DFT results

formula	space group	case	theory	remark	result	experiment
Al4TeSeS2	-	sheet	LAK	doubtful	ionization energy 5.69 eV	-
O8SiZr3	P-43m	-	SevenNet-l3i5 (machine-learned potential)	-	volume 10.9 Å³/atom	-
CdZn3O4	P-43m	-	GGA-PBEsol	-	bulk modulus 134 GPa	-
Pb2S3Sn	Immm	+4.5% isotropic strain within the (001) plane	GGA-PBEsol	-	energy relative to the unstrained cell 30.61 meV/atom; mean in-plane stress, positive in tension 4.191 GPa	-
As2NiO6	P-31m	+2% isotropic strain within the (0001) plane	GGA-PBE	-	net moment 0.22 μB/atom	-
Hf2ZrTaO8	Pmm2	-0.5% biaxial strain in the (001) plane	GGA-PBE	-	volume 11.1 Å³/atom	-
β-N4Si3	-	4 GPa, relaxed from the P63 structure	PBE+D3	-	volume 10.5 Å³/atom	N4Si3 (P63/m) at ambient pressure: volume 10.40 Å³/atom (295 K, diffraction)
AgCo	R-3m	-	EAM (force field)	-	volume 14.3 Å³/atom	-
NbO8TiV2	Cmmm	-1% isotropic strain within the (001) plane	PET-OMat-S (machine-learned potential)	-	volume 10.9 Å³/atom	-
Nb2SeTe3	-	nanosheet, uniaxial Δa/a0 = +1.6% at fixed transverse dimensions, with a the shortest lattice vector	GGA-PBEsol	-	mean distance to the nearest neighbour 2.671 Å; height between the outermost atoms 3.735 Å; shortest distance from Se to its first shell of neighbours 2.558 Å; longest distance from Se to its first shell of neighbours 2.568 Å	-
CuF4Sb	Cmmm	-	PBE+rVV10L	doubtful	density of states within about 0.2 eV of the Fermi level 0.461 states/eV per atom	-
rocksalt CdSe	-	-	PET-OMat-S (machine-learned potential)	without LO-TO splitting	top optical phonon 79 cm-1	CdSe (wurtzite, P63mc): zone-centre TO phonon 166 cm⁻¹ (single crystal, A1)